First-principles data

According to DFT (PBEsol), the (11-20) surface plane of rhombohedral Al3GaBAs5 (space group R3m, rhombohedral) (7.8 Å film) has a calculated band gap of 0.9 eV.

At the hybrid DFT (HSE06) level, tetragonal AuRuTa (space group I4mm, tetragonal) shows a calculated band gap of 0.3 eV.

According to r2SCAN+D4+SOC, the (100) surface plane of tetragonal AlIn8 (space group I4/mmm, tetragonal) (20.3 Å film) has a calculated band gap of 0.0 eV.

According to HSE12s, the (110) surface of SrCaSi (space group F-43m) (5.2 Å film) has a calculated band gap of 0.6 eV.

According to DFT-LDA, the (110) surface plane of cubic InCuPtMg (space group F-43m, cubic) (4.5 Å film) has a calculated band gap of 0.0 eV.

According to SG4, cubic BiAlBa2O6 (space group Fm-3m, cubic) has a calculated band gap of 0.0 eV.

At the hybrid DFT (HSE06) level, the (010) surface of La3Pd2Sn4 (space group C2/m) (9.4 Å film) shows a calculated band gap of 0.0 eV.

According to DFT-LDA, the (001) surface plane of orthorhombic CuZr2Si4 (space group Cmcm, orthorhombic) (3.7 Å film) has a calculated band gap of 0.0 eV.

According to HSEsol, the (001) surface plane of tetragonal Pt2Ta (space group I4/mmm, tetragonal) (12.6 Å film) has a calculated band gap of 0.0 eV.

At the hybrid DFT (HSE06) level, the (10-10) surface plane of rhombohedral Cu2NiSr (space group R-3m, rhombohedral) (5.9 Å film) shows a calculated band gap of 0.0 eV.

At the r2SCAN+D3(BJ)-ATM level, tetragonal ScLa4Mg3 (space group P4/mmm, tetragonal) shows a calculated band gap of 0.0 eV.

At the DFT-LDA level, the (100) surface plane of orthorhombic Zn3S2Te (space group Imm2, orthorhombic) (9.9 Å film) shows a calculated band gap of 1.9 eV.

At the HSE12s+SOC level, the (101) surface plane of tetragonal Al5RhRu4 (space group P4/mmm, tetragonal) (8.7 Å film) shows a calculated band gap of 0.0 eV.

According to rVV10, a sheet of WSeTe (space group C2/m) (1 layer) has a calculated band gap of 0.0 eV.

According to hybrid DFT (HSE06), the (001) surface plane of orthorhombic VTi3 (space group Cmcm, orthorhombic) (8.5 Å film) has a calculated band gap of 0.0 eV.

At the hybrid DFT (HSE06) level, the (100) surface plane of tetragonal ZnCd4S4Te (space group I-4m2, tetragonal) (6.2 Å film) shows a calculated band gap of 1.9 eV.

At the hybrid DFT (HSE06) level, the (110) surface of Al2AsBi (space group I-42d) (6.4 Å film) shows a calculated band gap of 0.4 eV.

According to DFT (PBEsol), tetragonal Pd4Pt2La2B (space group I4/mmm, tetragonal) has a calculated band gap of 0.0 eV.

According to hybrid DFT (HSE06), trigonal SiBiTe3 (space group P-31m, trigonal) has a calculated band gap of 1.2 eV. In the lab, SiBiTe3 (R-3) shows a band gap of 0.25 eV (infrared absorption edge).

At the rMS-RPBEl level, ScHfTe4 (space group P2/m) shows a calculated band gap of 0.0 eV.

At the hybrid DFT (HSE06) level, a (110)-oriented film of ZnCd2Se3 (about 8 Å thick ({21-30} on the underlying hexagonal axes)) shows a calculated band gap of 2.7 eV.

At the hybrid DFT (HSE06) level, orthorhombic Al2Ag3Ni2Cu (space group Pmm2, orthorhombic) shows a calculated band gap of 0.0 eV.

According to hybrid DFT (HSE06), orthorhombic Pt2Ru5 (space group Immm, orthorhombic) has a calculated band gap of 0.0 eV.

According to GW (G0W0@r2SCAN), monoclinic Al2Ga2Ag3CuTe8 (space group C2, monoclinic) has a calculated band gap of 1.0 eV.